DFT results

Within PBE+D3(BJ), Hg3S2Se (C2) (-1% biaxial strain in the (001) plane) is found to have a largest S–ligand distance in the first coordination shell of 2.426 Å and an εzz (z normal to the (001) plane) of 0.713 %.

MgAg2SnS4 (I-4) was studied in GGA-PBEsol, where its theoretical VBM–CBM gap equals 0.69 eV.

Within GGA-PBE, La2FeAlO6 (P4/mmm) (at 3 GPa) (remark: doubtful) is found to have a maximum local spin moment of 2.102 μ_B.

A two-dimensional structure of ordered W0.25Mo0.75S0.25Se1.75 (-2% biaxial strain in its plane) was studied in WC, where its conduction-band effective mass equals 0.71 mₑ.

cubic perovskite SrIrO3 was studied in r²SCAN, where its electronic density of states near the Fermi level (within about 0.2 eV) equals 0.746 states/eV per atom.

Within GGA-PBEsol, MgTiNi2Bi2 (R3m) (+2% biaxial strain in the (0001) plane) is found to have an average volume per atom of 19.2 Å³/atom.

Within GGA-PBE, CrFe2CoNi8 (P4/mmm) is found to have an average volume per atom of 11.1 Å³/atom.

double perovskite Ca3WO6 was studied in GGA-PBE (remark: doubtful), where its direction-averaged hole mass mh (harmonic mean) equals 4.276 mₑ.

Within DFT-LDA, HfSiO4 (Cmmm) is found to have an average volume per atom of 9.9 Å³/atom. When HfSiO4 (I41/amd) is measured, the volume is 10.73 Å³/atom (diffraction).

Within GGA-PBE, PbSb2O6 (P-31m) (+1% biaxial strain in the (11-20) plane) is found to have an average volume per atom of 15.3 Å³/atom. Measurements on unstrained PbSb2O6 (P-31m) find a volume of 14.49 Å³/atom (diffraction).

Within rev-vdW-DF2, PbBeSSe (P-6m2) is found to have a heat of formation of -0.48 eV per atom.

Within PBE+D3(BJ), VSnS4 (P3m1) is found to have a heat of formation of -0.66 eV per atom.